Computed values

Experiment gives unstrained RuTe2 (phase not stated) a band gap of 0.25 eV. When marcasite-type RuTe2 (Pnnm) (+3.6% uniaxial strain along [100]) is calculated with WC (remark: doubtful: the gap is so narrow that the bands may be crossed or inverted), the theoretical band gap is 0.0 eV.

When ZrSnO4 (Cmmm) (-3% biaxial strain in the (010) plane) is calculated with hybrid DFT (HSE06), the theoretical band gap is 4.3 eV.

We ran GFN1-xTB (tight binding) on Ti3SiSe8 (C2/m) (-0.8% biaxial strain in the (100) plane) and found that its theoretical band gap is 0.0 eV.

When RbCsClI (R3m, #160) (lattice fixed to that of CsKClI) is calculated with DFT-PBE, the theoretical band gap is 3.9 eV.

When HfZrPdAl (F-43m) is calculated with DFT-PBE, the theoretical band gap is 0.0 eV.

When Bi5SbTe6 (P3m1, #156) (biaxially strained by -1.5% in the (0001) plane) is calculated with PBEsol+D3(BJ) (remark: doubtful: the gap is so narrow that the bands may be crossed or inverted), the theoretical band gap is 0.1 eV.

We ran HSE06@PBE on SnPbO2 (R3m, #160) (+3% (0001) biaxial strain, out-of-plane dimension fixed) and found that its theoretical band gap is 1.5 eV.

When a sheet of In2GaSb3S9 is calculated with HSEsol, the theoretical band gap is 1.5 eV.

When Zn8S2Se3Te3 (Pm, #6) (biaxially strained by -4.5% in the (001) plane) is calculated with PBE0@PBE, the theoretical band gap is 1.7 eV.

We ran DFT-PBEsol on MnCdSe2 (Cm, #8) (+1.5% strain applied along the [001] axis) and found that its theoretical band gap is 0.8 eV.

We ran DFT (LDA) on AlInPSb (R3m, #160) and found that its theoretical band gap is 0.2 eV.

As measured, unstrained VB2 (P6/mmm) has a band gap of 0 eV (a metal, no gap). We ran BLYP on AlB2-type VB2 (P6/mmm) (-3% biaxial strain in the (0001) plane, other dimensions held) and found that its theoretical band gap is 0.0 eV.